{"compound": "Y₂N₃", "space_group": "#164", "method": "DFT-LDA", "volume per atom [Å3/atom]": 13.6}
{"compound": "Ge₅S₃Te₂", "space_group": "#71", "method": "PET-MAD-S 1.6 (machine-learned potential)", "volume per atom [Å3/atom]": 22.7}
{"compound": "Nb₃W₂Mo₃", "space_group": "#71", "system": "+2% (001) biaxial strain", "method": "PET-OMat-S (machine-learned potential)", "volume per atom [Å3/atom]": 17.0}
{"compound": "Fe₂NiB₃", "space_group": "#155", "system": "lattice parameters set to Fe₂RuB₃ values", "method": "r2SCAN meta-GGA", "bulk modulus B_0 [GPa]": 175}
{"compound": "Hg₃Zn₂Se₅", "space_group": "#8", "system": "under uniaxial strain of +3% in the [100] direction", "method": "r2SCAN meta-GGA", "unit cell dimension a [angstrom]": 14.44, "unit cell dimension b [angstrom]": 4.188, "unit-cell parameter c [angstrom]": 10.36, "density [g/cm3]": 6.951, "average nearest-neighbor distance [angstrom]": 2.534, "min. Hg–1NN distance [angstrom]": 2.674}
{"compound": "In₇GaP₂As₆", "space_group": "#25", "method": "PET-OMat-S (machine-learned potential)", "volume per atom [Å3/atom]": 28.1}
{"compound": "InBP₂", "space_group": "#156", "method": "r2SCAN meta-GGA", "volume per atom [Å3/atom]": 18.1}
{"compound": "Sc₂Sb", "space_group": "#129", "method": "DFT-LDA", "electronic DOS in a window of about ±0.2 eV centered on the Fermi energy [states/eV per atom]": 0.922}
{"compound": "aluminium monosulfide", "space_group": "#63", "system": "lattice parameters set to GaS values", "method": "rev-vdW-DF2", "directional harmonic mean hole mass ⟨1/m_h*⟩⁻¹ [m_e]": 0.554}
{"compound": "CdMnSe₂", "space_group": "#8", "system": "+1.6% (001) biaxial strain", "method": "r2SCAN meta-GGA", "distance from manganese to the furthest atom in its first coordination sphere [angstrom]": 2.592, "strain perpendicular to the (001) plane [%]": -1.326}
{"compound": "Sn₂H₂Cl₄", "space_group": "#14", "method": "r2SCAN+D3(BJ)", "mean distance between the Sn site and its first-shell neighbors [angstrom]": 1.698}
{"compound": "Li4CdN2", "space_group": "C2/m", "system": "+2.4% biaxial strain in the (0001) plane", "method": "DFT-LDA", "directional harmonic mean hole mass ⟨1/m_h*⟩⁻¹ [m_e]": 1.171, "E_strain [meV per atom]": 5.494, "⟨σ_∥⟩ (tension positive) [GPa]": 3.316}
{"compound": "Ba₄Al₆O₁₂S", "space_group": "#217", "method": "GGA-PBEsol", "electron band mass [m_e]": 0.42}
{"compound": "PtCoCu₆", "space_group": "#123", "system": "+1.6% (001) biaxial strain", "method": "GGA-PBEsol", "magnetization M [Bohr magnetons per atom]": 0.17}
{"compound": "Sc2MnGa", "space_group": "P4/mmm", "method": "PBEsol+DMFT", "maximum dynamically screened moment of a d shell in the paramagnetic state [μ_B]": 3.074, "max. instantaneous d moment [μ_B]": 3.340}
{"compound": "K₂CdTiO₄", "space_group": "#82", "system": "+2.25% shear, axes [001] and [110]", "method": "HSE06 hybrid DFT", "remark": "doubtful: it relaxed to a cell whose proportions differ from the given one's by over 8%", "calculated E_gap [eV]": 4.51}
{"compound": "Nb2Co3Sn2", "space_group": "R3m", "method": "BEEF-vdW", "magnetization M [Bohr magnetons per atom]": 0.30}
{"compound": "15R-SiC", "space_group": "R3m", "system": "-0.8% uniaxial strain along [1-100]", "method": "OFR2", "electron band mass [m_e]": 0.35, "lab value": "unstrained SiC (15R, R3m): electron mass 1 m_e"}
{"compound": "MoIr₅Si₄", "space_group": "#123", "method": "r2SCAN meta-GGA", "enthalpy of formation [eV per atom]": -0.36}
{"compound": "Al₂STe₂", "space_group": "#44", "method": "PET-MAD-S 1.6+D3(BJ) (machine-learned potential)", "bulk modulus B_0 [GPa]": 28}
{"compound": "Zn2Si2Bi3Sb", "space_group": "C2", "method": "r2SCAN meta-GGA", "volume per atom [Å3/atom]": 29.7}
{"compound": "BaHfSb2O8", "space_group": "P-3m1", "method": "HSE06 hybrid DFT", "absorption edge at α = 10 μm⁻¹ [eV]": 5.244, "spectral reflectance at 589 nm [%]": 7.968, "index of refraction n for 589 nm light": 1.787, "extinction coefficient κ (λ = 589 nm)": 0.000, "index of refraction n for 193 nm light": 2.021, "extinction coefficient κ (λ = 193 nm)": 0.678}
{"compound": "In₃PAsSb", "space_group": "#6", "system": "under uniaxial strain of -2.4% in the [100] direction", "method": "B1WC", "absorption edge at α = 10 μm⁻¹ [eV]": 1.957, "spectral reflectance at 589 nm [%]": 36.31, "index of refraction n for 589 nm light": 3.921, "index of refraction n for 193 nm light": 1.222, "extinction coefficient κ (λ = 193 nm)": 2.508}
{"compound": "ZrTi₃Bi₂P₂", "space_group": "#156", "method": "DFT-LDA", "electronic DOS in a window of about ±0.2 eV centered on the Fermi energy [states/eV per atom]": 0.385, "isotropic shear modulus μ (Hill approximation) [GPa]": 70.23, "Young's modulus (Voigt–Reuss–Hill average) [GPa]": 176.8, "c11 [GPa]": 187.2, "c12 [GPa]": 81.65, "c13 [GPa]": 93.21}
{"compound": "Sc2Al3InN6", "space_group": "P1", "method": "GGA-PBEsol", "enthalpy of formation [eV per atom]": -1.27}
{"compound": "yttrium(III) phosphide", "space_group": "#63", "method": "SevenNet-l3i5 (machine-learned potential)", "volume per atom [Å3/atom]": 22.1, "lab value": "YP (Fm-3m): volume 22.57 Å³/atom (diffraction)"}
{"compound": "Cs₄Au₂PAs", "space_group": "#38", "method": "HSE06 hybrid DFT", "θ_D from the mean sound velocity [K]": 94.24}
{"compound": "C₂₂H₁₂S₂", "space_group": "#1", "method": "rVV10", "electron band mass [m_e]": 1.83}
{"compound": "Ni₂VSi", "space_group": "#26", "method": "MACE-MPA-0 (machine-learned potential)", "remark": "doubtful: it relaxed to a cell whose proportions differ from the given one's by over 8%; without LO-TO splitting", "top zone-centre optical mode [1/cm]": 298}
{"compound": "FePtNi₃", "space_group": "#44", "method": "HSE06 hybrid DFT", "electronic DOS in a window of about ±0.2 eV centered on the Fermi energy [states/eV per atom]": 0.360, "electron spin polarization in an energy window around E_F [%]": -43.47, "largest local magnetic moment (spin contribution) [μ_B]": 3.441}
{"compound": "RuGaH₆", "space_group": "#148", "method": "HSE06 hybrid DFT", "remark": "doubtful: it relaxed to a cell whose proportions differ from the given one's by over 8%", "volume per atom [Å3/atom]": 8.3}
{"compound": "Ti₂CrN", "space_group": "#160", "method": "r2SCAN meta-GGA", "volume per atom [Å3/atom]": 13.0}